[DFT (r2SCAN)] VMo₂ (Cmcm): average volume per atom = 14.8 Å³/atom
[r2SCAN+rVV10] KSrBeCl₅ (C2/c): average volume per atom = 28.5 Å³/atom
[DFT (r2SCAN)] SrLa₇Cu₄Sn₄O₂₄ (Pm): average volume per atom = 12.9 Å³/atom
[DFT (r2SCAN)] LaMg₁₁ (I4₁/amd): average volume per atom = 24.5 Å³/atom
[DFT (r2SCAN)] Mg11Pd4In9 (Cmmm): average volume per atom = 20.4 Å³/atom
[DFT (r2SCAN)] Ca₈CuAg₂ (Cm): average volume per atom = 33.6 Å³/atom
[r2SCAN+rVV10] Sn2Sb (I4/mmm): average volume per atom = 27.1 Å³/atom
[DFT (r2SCAN)] CaNi2Cu10 (Fmmm): average volume per atom = 12.7 Å³/atom
[r2SCAN+rVV10] KSrRhCl₆ (P3̄1c): average volume per atom = 28.4 Å³/atom
[DFT (r2SCAN)] MnPd₆Cu₂ (C2/m): average volume per atom = 14.4 Å³/atom
[DFT (r2SCAN)] LiMg₆ScO₈ (P4/mmm): average volume per atom = 9.4 Å³/atom
[r2SCAN+rVV10] Ba₄SiSb₄ (P4₂/nmc): average volume per atom = 39.0 Å³/atom
[DFT (r2SCAN)] Pd₃PtB₂ (Pm): average volume per atom = 12.8 Å³/atom
[DFT (r2SCAN)] Ca₂ZnIn (P4/mmm): average volume per atom = 26.6 Å³/atom
[DFT (r2SCAN)] FeGeO (Amm2): average volume per atom = 13.1 Å³/atom
[r2SCAN+rVV10] Tl₄VSe₄ (I4̄2m): average volume per atom = 33.9 Å³/atom
[DFT (r2SCAN)] SrAg6Si2 (P4/mmm): average volume per atom = 19.0 Å³/atom
[DFT (r2SCAN)] ZrZnAl2 (P4/mmm): average volume per atom = 16.7 Å³/atom
[r2SCAN+U] GdV(PO4)2 (C2): average volume per atom = 11.9 Å³/atom
[DFT (r2SCAN)] Sc₂PtAu (Fm3̄m): average volume per atom = 18.5 Å³/atom
[r2SCAN+U+rVV10] CaMnSnBr6 (P-31c): average volume per atom = 30.9 Å³/atom
[DFT (r2SCAN)] Nb₈Mo (I4/mmm): average volume per atom = 17.7 Å³/atom
[r2SCAN+rVV10] Y₅Bi₃ (Pnma): average volume per atom = 29.2 Å³/atom [observed: volume 28.87 Å³/atom (diffraction)]
[DFT (r2SCAN)] Sb₄O₇ (P1̄): average volume per atom = 14.9 Å³/atom
[DFT (r2SCAN)] Cs₃Ca₂HgF₉ (P3̄m1): average volume per atom = 18.7 Å³/atom
[r2SCAN+U] BaCr(BO₃)₂ (P1̄): average volume per atom = 11.8 Å³/atom
[DFT (r2SCAN)] Ca₂Au₁₇ (R3̄m): average volume per atom = 19.6 Å³/atom
[DFT (r2SCAN)] Sc₃Pd₂Al₉ (Immm): average volume per atom = 17.2 Å³/atom
[r2SCAN+rVV10] LiBeInBr₄ (P2₁/m): average volume per atom = 26.6 Å³/atom
[DFT (r2SCAN)] Sr₂Pt₃SnGe₄ (P4̄m2): average volume per atom = 20.7 Å³/atom
[r2SCAN+U] Mn₂O₃ (manganese(III) oxide) (C2/c): average volume per atom = 10.4 Å³/atom [observed: Mn2O3 (Ia-3): volume 10.43 Å³/atom (diffraction)]
[DFT (r2SCAN)] MnPd₅Zn₂ (I4/mmm): average volume per atom = 14.4 Å³/atom